Simulation summary

Calculations on an atomically thin sheet of CuO (copper monoxide) (using the SnO cell parameters) with MS2 yield an E_vac − EF of 4.53 eV.

Calculations on α-quartz silicon(IV) oxide with DFT-LDA yield a theoretical lowest direct band-gap energy E_dir of 6.046 eV. In the lab, SiO2 (P42/mnm) shows an optical gap of 8.75 eV (single crystal, 290 K, optical absorption threshold).

Calculations on cubic perovskite cesium calcium tribromide with DFT (PBEsol) yield a volume of 36.0 Å³ per atom.

Calculations on rhombohedral BaHgO2 [R-3m, #166] (under uniaxial strain of +2.4% in the [1-100] direction) with HSE06@PBE yield a theoretical lowest direct band-gap energy E_dir of 4.155 eV.

Calculations on tetragonal HgPbSe2 [P4/mmm, #123] with vdW-DF2 yield a volume of 30.7 Å³ per atom.

Calculations on orthorhombic CoRuGeSi [Pmn21, #31] with DFT (PBEsol) yield a ρ_calc of 8.286 g/cc, a mean NN distance of 2.357 angstrom, a lattice constant a of 2.984 angstrom, a b of 5.638 angstrom, a lattice parameter c of 6.212 angstrom and a Ru-site bond length averaged over the 10 nearest neighbours of 2.608 angstrom.

With HSE06@PBE, we obtain for tetragonal LiSrGaP2 [I-4m2, #119] (under uniaxial strain of +1% in the [110] direction) a theoretical Eg of 1.31 eV.

Calculations on rock-salt niobium(III) nitride with WC yield an electronic density of states near the Fermi level (within about 0.2 eV) of 0.444 states/eV per atom and a ⟨vF⟩ of 8.842 10⁵ m/s.